{"compound": "RhRuZrSc", "space_group": "P4mm", "method": "vdW-DF3-opt2", "remark": "doubtful", "N(E) within ~0.2 eV of EF [states/eV per atom]": 0.368, "mean Fermi velocity ⟨vF⟩ [10⁵ m/s]": 3.212}
{"compound": "Mo4NbV", "space_group": "P-3m1", "method": "HSEsol", "remark": "without LO-TO splitting", "ω_max(Γ) [cm-1]": 311}
{"compound": "Zn4SSe2Te", "space_group": "I-42m", "system": "uniaxial ε_[001] = -3%, ε⊥ = 0", "method": "DFT-LDA", "strain energy [meV per atom]": 6.139, "uniaxial stress σ (positive in tension) [GPa]": -2.985}
{"compound": "LiCuPt2", "space_group": "Pmmm", "system": "in the Pt2CuZn lattice", "method": "r2SCAN meta-GGA", "computed band gap [eV]": 0.00}
{"compound": "L12 Ir3Ta", "space_group": "Pm-3m", "system": "external pressure of 2 GPa", "method": "HSE06 hybrid DFT", "lowest zone-center optical phonon frequency (negative if imaginary) [cm-1]": 130.2}
{"compound": "MgCdZnS3", "space_group": "Cm", "method": "PET-OMAD-S (machine-learned potential)", "atomic volume [Å³/atom]": 22.0}
{"compound": "Fe2Na2OTe2", "space_group": "I4/mmm", "method": "CHGNet 0.3.0 (machine-learned potential)", "lowest zone-center optical phonon frequency (negative if imaginary) [cm-1]": 65.67}
{"compound": "MgZnO2", "space_group": "P63mc", "system": "at 3 GPa", "method": "HSE06 hybrid DFT", "computed band gap [eV]": 3.37, "measured": "MgZnO2 (alloy, P63mc): band gap = 4.5 eV (film)"}